DFT results

Li7TaO6 (R3), +1.2% biaxial strain in the (0001) plane; r2SCAN+rVV10+SOC; volume 9 Å³ per atom
CaLaRu2Sn2 (P4mm), +4.5% biaxial strain in the (001) plane; MACE-MPA-0 (machine-learned potential); volume 26 Å³ per atom
InNbO4 (Cmcm); r2SCAN meta-GGA; volume 15 Å³ per atom [experiment: InNbO4 (P2/c): volume = 11.96 Å³/atom (diffraction)]
Sb2S2Se (R-3m); rVV10; volume 26 Å³ per atom
Ca2LaTaO6 (R-3), at 5 GPa; r2SCAN meta-GGA; volume 14 Å³ per atom
KMg2InSe2S2 (Fmm2); DFT (PBEsol); volume 27 Å³ per atom
Cs2MoOBr5 (I4mm), -3% biaxial strain in the (001) plane; CHGNet 0.3.0 (machine-learned potential); volume 36 Å³ per atom
ordered SnS0.5Te0.5 (R-3m), at 2 GPa; DFT-LDA; volume 26 Å³ per atom
Ti3Ru4Ir (R-3m); PET-MAD-S 1.6 (machine-learned potential); volume 14 Å³ per atom
RbKAgNbO4 (I-4); HSE06 hybrid DFT; volume 21 Å³ per atom
Mg2Sc2Ni (I4/mmm), -1% biaxial strain in the (001) plane; DFT (PBEsol); volume 20 Å³ per atom
monoclinic tungsten diphosphide, +1.5% uniaxial strain along [100]; PET-MAD-S 1.6 (machine-learned potential); volume 15 Å³ per atom [experiment: unstrained WP2 (C2/m): volume = 14.60 Å³/atom (diffraction)]
LiH2N (P-42_1m); HSE06+D3(BJ); volume 7 Å³ per atom [experiment: LiH2N (I-4): volume = 8.15 Å³/atom (diffraction)]
Sn3CGe2 (I-4m2); DFT-LDA; volume 23 Å³ per atom
Zr4Ta4CuAu3 (I4mm); DFT (PBEsol); volume 18 Å³ per atom
Y3RhAl3Sn2 (P-62m); HSE12s; volume 22 Å³ per atom
Bi3SbSe2Te4 (R3m), -1.5% uniaxial strain along [1-100]; r2SCAN+D3(BJ); volume 32 Å³ per atom
KScSe2 (R-3m); PET-OMat-S (machine-learned potential); volume 27 Å³ per atom
ordered Mo0.5W2.5Co (P-4m2); EAM (force field); volume 16 Å³ per atom
B4 magnesium selenide, +0.75% uniaxial strain along [11-20]; SevenNet-0+D3(BJ) (machine-learned potential); volume 26 Å³ per atom
YScAlN3 (P3m1), -1% uniaxial strain along [0001]; DFT (PBEsol); volume 11 Å³ per atom
MgZrZn (P4/nmm); r2SCAN+SOC; volume 19 Å³ per atom
NbTa2C3 (C2/m); r2SCAN meta-GGA; volume 11 Å³ per atom
ordered K0.5Li0.5SnBr3 (R3); PET-OMat-S (machine-learned potential); volume 35 Å³ per atom
Cu3Al (I4/mmm); PET-OMAD-S (machine-learned potential); volume 12 Å³ per atom
Mg2Pd (I4/mmm); r2SCAN+SOC; volume 18 Å³ per atom
CdTi2Mo (P4/mmm); r2SCAN meta-GGA; volume 17 Å³ per atom
ZnCu5 (P4/mmm); SG4; volume 12 Å³ per atom
AlSiTe (R-3m); rVV10; volume 28 Å³ per atom
ordered In0.4Al0.6As (I-4m2); OFR2; volume 25 Å³ per atom
MoWO5 (Amm2); r2SCAN meta-GGA; volume 13 Å³ per atom
moganite (silica) (C2/c), +3% biaxial strain in the (100) plane; r2SCAN+rVV10; volume 13 Å³ per atom [experiment: unstrained SiO2 (C2/c): volume = 12.67 Å³/atom (298 K, diffraction)]